Simulation summary

Calculations on WVCN [No. 160] with DFT-PBEsol yield a formation energy from the elements of -0.4 eV/atom.

Calculations on the (010) surface of GaAlN2 [Cm] (7.9 Å film) with PBE0@PBE yield a calculated minimum vertical band gap of 4.079 eV.

With r2SCAN+D3(BJ)-ATM, we obtain for In substituting for Ag in B11 ZrAg [P4/nmm] (1 in 16) an electronic DOS in a window of about ±0.4 eV centered on the Fermi energy of 0.508 states/eV per atom.

With MS2, we obtain for the L12 Co3Ta (111) surface (t_film = 10.4 Å) a calculated E_gap of 0.0 eV.

Calculations on a nanosheet of VTiS2Se2 with DFT-PBEsol yield an E_vac − E_F of 5.3 eV.

With DFT-PBE, we obtain for a (100) film of WGeSi (about 8 Å thick, with Pt for the outermost Ge) an E_vac − E_F of 4.8 eV.

Calculations on a neutral vacant O site (3-fold site) in Ga3PO7 [No. 160] (33-atom simulation cell, with respect to the elemental phases) with DFT (LDA) (remark: doubtful: it includes the strain energy of another functional's geometry) yield an E_form of 5.2 eV.

Calculations on the ordered Mg0.25Zn0.75S0.5Se0.5 (11-20) surface [No. 156] (t_film = 10.0 Å) with HSE06@PBE yield a CBM depth below vacuum of 3.4 eV.

Calculations on IrCuAl3 [P3m1] with DFT-PBE yield a lattice parameter a of 4.213 Å, a c-axis lattice parameter of 5.071 Å, a crystal density of 7.173 g/cm3, a ⟨d_NN⟩ of 2.492 Å and a shortest interatomic distance of 2.480 Å.

With PET-OMat-S (machine-learned potential), we obtain for a neutral vacant In site in Ga2InP3 [No. 119] (30-atom simulation cell, with respect to the elemental phases) an E_form of 3.6 eV.

With DFT-PBEsol, we obtain for Cu2SrGe2 [No. 139] a lattice parameter a of 4.219 Å, a c-axis lattice parameter of 10.18 Å, a crystal density of 6.600 g/cm3, a ⟨d_NN⟩ of 2.614 Å and a shortest interatomic distance of 2.454 Å. When it is measured, a = 4.28, c = 10.31 Å.

Calculations on SiGe [Pmma] with PET-OMAD-S (machine-learned potential) yield a formation energy from the elements of 0.0 eV/atom.

With PET-OMat-S+D3(BJ) (machine-learned potential), we obtain for a neutral vacant In site in ordered In0.5GaAl0.5O3 [No. 146] (40-atom simulation cell, with respect to the elemental phases) an E_form of 8.0 eV.

With MACE-MPA-0+D3(BJ) (machine-learned potential), we obtain for Zn5HgS3Se3 [No. 156] an isotropic shear modulus μ (Hill approximation) of 24.80 GPa, a polycrystalline Young's modulus (Hill) of 66.13 GPa, a C11 of 105.3 GPa, a C12 of 47.29 GPa, a C13 of 42.04 GPa and a C33 of 121.9 GPa.

Calculations on Al2WHf3C2 [No. 156] with DFT-PBE yield an electronic DOS in a window of about ±0.4 eV centered on the Fermi energy of 0.353 states/eV per atom.

With DFT-PBE, we obtain for NaFeO2 [C2/m] a highest spin magnetic moment among all atomic sites of 3.998 μB. Measurements on NaFeO2 (β, Pna21) find an ordered moment of 4.2 μB (for Fe, 290 K).